According to GGA-PBEsol, chalcopyrite As2GeZn (I-42d) (biaxially strained by +3.6% in the (001) plane) (remark: without LO-TO splitting) has an ω_max(Γ) of 257 cm-1. Experiment gives unstrained As2GeZn (I-42d) a highest zone-centre phonon of 276 cm⁻¹ (room-temperature micro-Raman).